formula & space group & observed & method & formation energy per atom [eV/atom] \\
\hline
monoclinic MnMg$_3$Se$_4$ & P2/c, no. 13 & - & DFT-r2SCAN & -1.31 \\
orthorhombic VBa$_3$BS$_7$ & Pnma, no. 62 & - & r²SCAN+rVV10 & -1.71 \\
hexagonal AlMgLa & P6$_3$/mmc, no. 194 & - & DFT-r2SCAN & -0.29 \\
monoclinic Pb$_2$CuP$_2$O$_8$ & C2/m, no. 12 & - & r²SCAN+U & -2.03 \\
trigonal ZnAg$_2$La$_6$ & P$\bar{3}$m1, no. 164 & - & DFT-r2SCAN & -0.14 \\
Sc4SiSe3 & P2/c & - & DFT-r2SCAN & -1.62 \\
monoclinic Ga$_3$Nb$_2$Ge & C2/m, no. 12 & - & DFT-r2SCAN & -0.29 \\
AlB2-type Al$_2$Th & - & formation enthalpy -140 kJ/mol (298 K, direct synthesis calorimetry) & DFT-r2SCAN & -0.50 \\
monoclinic MgCaSrSi$_2$O$_7$ & P2$_1$, no. 4 & - & DFT-r2SCAN & -3.23 \\
Ni5Al & C2/m & - & DFT-r2SCAN & -0.25 \\
monoclinic Ag$_3$PtSr$_3$ & C2/m, no. 12 & - & DFT-r2SCAN & -0.42 \\
monoclinic Ta$_7$P$_4$ & C2/m, no. 12 & - & DFT-r2SCAN & -0.82 \\
tetragonal Ga$_{16}$Co$_3$Dy$_4$ & P4/mmm, no. 123 & - & DFT-r2SCAN & -0.53 \\
monoclinic rhodium trifluoride & C2/c, no. 15 & RhF3 (R-3c): formation enthalpy -143.6 kcal/mol (298 K) & DFT-r2SCAN & -1.71 \\
tetragonal Zn$_2$SrBa$_2$ & P4/mbm, no. 127 & - & DFT-r2SCAN & -0.10 \\
tetragonal PtLaSr & P4/mmm, no. 123 & - & DFT-r2SCAN & -0.84 \\